{"compound": "FeSi-type OsSi", "space_group": "P213", "system": "+1% biaxial strain in the (111) plane", "method": "B3LYP", "computed direct band gap [eV]": 1.596, "measured": "unstrained OsSi (cubic, P213): band gap = 0.34 eV"}
{"compound": "ferroelectric orthorhombic ZrO2", "system": "(100) in-plane biaxial strain of +2%", "method": "GGA-PBE", "conduction-band effective mass [m_0]": 1.73}
{"compound": "h-WO3", "space_group": "P6/mmm", "method": "GGA-PBE", "calculated density [g/cm3]": 6.317, "average nearest-neighbor distance ⟨dNN⟩ [Å]": 1.912, "lattice parameter along the a axis [Å]": 7.433, "c-axis lattice parameter [Å]": 3.821, "minimum pair distance r_min around W sites [Å]": 1.911, "measured": "a = 7.298, c = 3.899 Å (powder, diffraction); WO3 (α): density = 7.29 g/cm³ (theoretical (X-ray) density)"}
{"compound": "LiFeAl10O17", "space_group": "R3m", "method": "PBE+U", "volume [A^3/atom]": 11}
{"compound": "InGaS2", "system": "isolated sheet", "method": "DFT-LDA", "remark": "doubtful", "E_vac − E_CBM [eV]": 4.4}
{"compound": "AlB2-type VB2", "space_group": "P6/mmm", "system": "-3% biaxial strain in the (0001) plane, other dimensions held", "method": "BLYP", "wavenumber of the lowest-lying optical phonon at the Brillouin zone centre (negative if imaginary) [1/cm]": 457.0}
{"compound": "Hf3S2Se3Te", "space_group": "P3m1", "system": "(0001) in-plane biaxial strain of -1.2%", "method": "PBE+SOC", "mean density of states in a window of roughly ±0.2 eV centred on EF [states/eV per atom]": 0.158}
{"compound": "PbZnSe2", "space_group": "R3m", "method": "HSE06@PBE", "computed bandgap [eV]": 1.2}
{"compound": "Ni6GeSi", "space_group": "P4/mmm", "system": "(001) in-plane biaxial strain of -2%", "method": "optB88-vdW", "remark": "doubtful", "mean density of states in a window of roughly ±0.2 eV centred on EF [states/eV per atom]": 0.462}
{"compound": "Mn2STe", "space_group": "R-3m", "system": "+1.2% uniaxial strain parallel to [0001]", "method": "GGA-PBEsol", "mean lateral strain ε_lat [%]": -0.235}
{"compound": "CdP2", "space_group": "P21/c", "method": "HSE", "computed direct band gap [eV]": 1.238, "measured": "CdP2 (P43212): band gap = 2.02 eV (single crystal, 293 K)"}
{"compound": "Ti2CuAl", "space_group": "P4/mmm", "system": "(001) in-plane biaxial strain of +0.5%", "method": "r²SCAN", "computed bandgap [eV]": 0.0}
{"compound": "HfCoNi2Si4", "space_group": "Pm", "system": "at 10 GPa", "method": "GGA-PBEsol", "maximum distance from Si to its first-shell neighbors [Å]": 2.679, "relative change in volume ΔV/V0 [%]": -5.276}
{"compound": "InScO3", "space_group": "P3m1", "method": "GGA-PBE", "remark": "doubtful", "harmonic average of the effective mass of holes over crystal directions [m_0]": 1.861}
{"compound": "InAlO3", "space_group": "P63/mmc", "system": "+1% biaxial strain in the (10-10) plane", "method": "GGA-PBE", "c-axis lattice parameter [Å]": 12.14, "calculated density [g/cm3]": 5.550, "average nearest-neighbor distance ⟨dNN⟩ [Å]": 1.961, "minimum first-shell coordination distance d_min of Al [Å]": 1.890, "maximum distance from Al to its first-shell neighbors [Å]": 1.917, "(10-10) out-of-plane strain [%]": -0.926}
{"compound": "SrHfO3", "space_group": "Cmcm", "method": "GGA-PBE", "volume [A^3/atom]": 14}
{"compound": "Li2TaNbO6", "space_group": "R-3", "method": "TPSS", "harmonic average of the effective mass of holes over crystal directions [m_0]": 1.686}
{"compound": "Ga2AsSb", "space_group": "P3m1", "method": "r2SCAN+D4", "volume [A^3/atom]": 25}
{"compound": "BaCaHf2O6", "space_group": "Fm-3m", "method": "r²SCAN", "remark": "doubtful", "heat of formation [eV atom⁻¹]": -3.6}
{"compound": "SrBrI", "space_group": "P3m1", "method": "rev-vdW-DF2", "calculated density [g/cm3]": 4.007, "average nearest-neighbor distance ⟨dNN⟩ [Å]": 3.137, "lattice parameter along the a axis [Å]": 4.646, "c-axis lattice parameter [Å]": 6.526, "avg. NN distance at the Sr site (6 neighbors) [Å]": 3.173}
{"compound": "InAlSb2", "space_group": "P-4m2", "system": "-2.25% biaxial strain in the (001) plane, other dimensions held", "method": "GW (G0W0@PBE)", "computed bandgap [eV]": 1.1}
{"compound": "Li2LuCl5", "space_group": "I4/m", "system": "-2.25% uniaxial strain parallel to [110]", "method": "MACE-MPA-0+D3(BJ) (machine-learned potential)", "strain energy [meV atom⁻¹]": 1.030, "axial stress under uniaxial loading (tensile positive) [GPa]": -0.617}
{"compound": "Cu3In2GaO6", "space_group": "P-3m1", "method": "PBEsol+U", "elastic constant C13 [GPa]": 102.8, "elastic constant C33 [GPa]": 366.7, "elastic constant C44 [GPa]": 14.03, "Poisson's ratio νH in the Hill approximation": 0.382, "longitudinal acoustic velocity (polycrystalline average) [km/s]": 5.364, "speed of sound (shear waves, polycrystal) [km/s]": 2.342}
{"compound": "zinc-blende GaP", "method": "GFN1-xTB (tight binding)", "volume [A^3/atom]": 23, "measured": "volume = 20.24 Å³/atom (diffraction)"}
{"compound": "KSnS2", "space_group": "R-3m", "system": "+3% uniaxial strain parallel to [0001]", "method": "r²SCAN", "mean density of states in a window of roughly ±0.2 eV centred on EF [states/eV per atom]": 0.697, "average band velocity magnitude at EF [10⁵ m/s]": 2.529}
{"compound": "cubic perovskite SrTiO3", "system": "(111) in-plane biaxial strain of -2%", "method": "PET-OMAD-S (machine-learned potential)", "strain energy [meV atom⁻¹]": 10.89, "mean in-plane normal stress in the tension-positive convention [GPa]": -7.639}
{"compound": "Ga2AlSbAs2", "space_group": "Cm", "system": "+1% biaxial strain in the (001) plane", "method": "DFT-LDA", "conduction-band effective mass [m_0]": 0.04}
{"compound": "HfSnS2Se2", "system": "isolated sheet, both in-plane lattice constants changed by +0.8%", "method": "vdW-DF-C09", "vacuum work function [eV]": 6.2}
{"compound": "FeCo2Pt", "space_group": "Cm", "system": "+0.75% uniaxial strain parallel to [001]", "method": "EAM (force field)", "strain energy [meV atom⁻¹]": 0.449, "axial stress under uniaxial loading (tensile positive) [GPa]": 1.650}
{"compound": "TiSiC2", "space_group": "R3m", "system": "-1.6% uniaxial strain parallel to [0001]", "method": "r2SCAN+D3(BJ)-ATM", "wavenumber of the lowest-lying optical phonon at the Brillouin zone centre (negative if imaginary) [1/cm]": 182.4}
{"compound": "CsRbPb2I6", "space_group": "P4/mmm", "method": "MACE-MPA-0+D3(BJ) (machine-learned potential)", "heat of formation [eV atom⁻¹]": -1.3}
{"compound": "La2RuAlO6", "space_group": "P4/mmm", "system": "at a pressure of 4 GPa", "method": "r²SCAN", "mean density of states in a window of roughly ±0.2 eV centred on EF [states/eV per atom]": 0.216, "spin polarization near the Fermi level [%]": -23.43}